Calculated properties

HSE06 gives Mg₃Sc₄Ti in P4/mmm, no. 123 (remark: doubtful: it includes the strain energy of another functional's geometry) a formation energy from the elements of -0.01 eV atom⁻¹. PET-OMat-S (machine-learned potential) gives I₆Na₂PbSr in R3, no. 146 a bulk elastic modulus of 14 GPa. HSE06 predicts that Ag₂Mo₃O₁₆Se₃ in C2, no. 5 has a calculated energy gap of 3.62 eV. LDA gives CCl₂F₂ in Fdd2, no. 43 (remark: doubtful: it relaxed to a cell whose proportions differ from the given one's by over 8%; without LO-TO splitting) a maximum zone-center phonon frequency (no LO-TO splitting) of 1099 cm^-1. HSE06 predicts that CdZn5S4Se2 in P3m1 (at 1 GPa) has a calculated minimum direct band gap of 2.549 eV. PBEsol gives Br₂Cd₂Cl₄KRb in I4/mmm, no. 139 an average electron effective mass of 0.21 m0. BEEF-vdW gives AgZn2InO4 in I-42m (remark: without LO-TO splitting) a maximum zone-center phonon frequency (no LO-TO splitting) of 531 cm^-1. r2SCAN+rVV10 gives Sr2AgAuNi2Si4 in C222 a density of states within about 0.2 eV of the Fermi energy of 0.520 states/eV per atom. SevenNet-l3i5 (machine-learned potential) predicts that LaCoAl4Ge2 in R-3m has a Voigt–Reuss–Hill shear modulus of 29.82 GPa, an E_VRH of 80.20 GPa, a c11 of 132.6 GPa, a c12 of 70.30 GPa, a c13 of 64.01 GPa and a c33 of 115.2 GPa. WC gives Al₃Ni₅ in Cmmm, no. 65 (+3% biaxial strain in (010), no Poisson relaxation) a density of states within about 0.2 eV of the Fermi energy of 0.505 states/eV per atom. HSE06 gives LaMgOScZr in Pmmm, no. 47 a mean atomic volume of 20.7 Å3/atom. PBEsol+DMFT gives CaFePtSi₂ in I-4m2, no. 119 a highest long-lived on-site d-electron moment in the paramagnetic (PM) phase of 0.329 μB, an instantaneous d-shell moment (maximum over sites) of 1.732 μB and a quasiparticle mass renormalisation of 1.308. r²SCAN predicts that HMgNa₂Sb in P4/mmm, no. 123 has a mass density of 3.353 g/cc, an average distance from each atom to its closest neighbor of 2.447 Å, a unit-cell parameter a of 4.448 Å, a unit-cell parameter c of 4.832 Å and an average distance from the Mg site to its 2 nearest neighbors of 2.416 Å. r²SCAN predicts that LaNaOSe in P4/nmm, no. 129 has a softest optical mode frequency at q = 0 (negative if unstable) of 54.09 cm^-1, a ⟨ε_∞⟩ of 4.870, a directionally averaged long-wavelength refractive index of 2.207 and a linear birefringence (e-ray index minus o-ray index) of -0.105. MACE-MPA-0 (machine-learned potential) predicts that LiO₆Sc₂Ta in R3, no. 146 (biaxial ε_∥ = +2.25%, (0001) plane) has a softest optical mode frequency at q = 0 (negative if unstable) of 125.8 cm^-1. LDA+SOC gives Al₂TaZn in I-4m2, no. 119 a calculated energy gap of 0.00 eV. rVV10+U+SOC predicts that ilmenite-type NiO₃Ti (-0.5% uniaxial strain parallel to [0001]) (remark: not the ground state) has a largest on-site spin moment of 1.765 μB and a maximum on-site orbital magnetic moment (absolute value) of 0.144 μB. In experiments on unstrained NiO3Ti (R-3), the ordered moment is 2.25 μB (for Ni). HSE06 gives Ba2Sc2O5 in P4/mmm (at 6 GPa) a mean atomic volume of 14.9 Å3/atom. PBEsol gives C₄HfTa₃ in Cmmm, no. 65 a bulk elastic modulus of 321 GPa. PET-OMat-S (machine-learned potential) gives Ga₂HfW₅ in P-4m2, no. 115 a bulk elastic modulus of 211 GPa. PBEsol gives BaCdOPo in P6₃mc, no. 186 (biaxial ε_∥ = +2.25%, (10-10) plane) a mean atomic volume of 29.3 Å3/atom. MACE-MPA-0 (machine-learned potential) predicts that Sr2PbSnO6 in P21/c (at 4 GPa) has a softest optical mode frequency at q = 0 (negative if unstable) of 74.31 cm^-1. r²SCAN predicts that Al₂BInN₄ in P-42m, no. 111 has a unit-cell parameter a of 4.381 Å, a unit-cell parameter c of 4.273 Å, a mass density of 4.771 g/cc, an average distance from each atom to its closest neighbor of 1.778 Å, a shortest Al–neighbor distance in the first coordination shell of 1.912 Å and a maximum first-shell bond length around aluminum of 1.912 Å. PET-OMat-S (machine-learned potential) gives AuLiScTl in F-43m, no. 216 a mean atomic volume of 18.9 Å3/atom. PBEsol+SOC gives Mn₃Rh in Pm-3m, no. 221 (biaxial ε_∥ = +0.75%, (001) plane) a magnetic moment of 0.34 μB per atom. PBEsol predicts that CsHSn in Ama2, no. 40 (shear strain of +1.5% between the [010] and [100] directions) has a calculated energy gap of 0.59 eV. DD-r2SCANH gives CCdN₂ in R-3m, no. 166 (shear strain of +4.5% between the [0001] and [11-20] directions) a calculated energy gap of 4.33 eV. PBEsol gives Al₃CuNiY₃Zn in P-6, no. 174 a c33 of 107.5 GPa, a c44 of 68.76 GPa, a Poisson's ratio (Voigt–Reuss–Hill average) of 0.298, a polycrystalline longitudinal sound velocity of 5.225 km s⁻¹, a v_t (polycrystal) of 2.803 km s⁻¹ and an elastic-constant Debye temperature T_D of 351.5 K. r²SCAN predicts that GaIn₃Sb₄ in R-3m, no. 166 has a formation energy from the elements of -0.01 eV atom⁻¹. r²SCAN gives NiSn4 in Fmmm a mean atomic volume of 23.7 Å3/atom. rSCAN gives AlN₂STi₄ in P-6m2, no. 187 (using the Ti₄AlC₂S cell parameters) a density of states within about 0.2 eV of the Fermi energy of 0.526 states/eV per atom. DD-RSH-CAM predicts that ZnTe in F-43m (-0.5% biaxial strain in the (001) plane) has a calculated energy gap of 2.62 eV. In experiments on unstrained ZnTe (cubic, F-43m), the band gap is 2.28 eV (300 K, direct).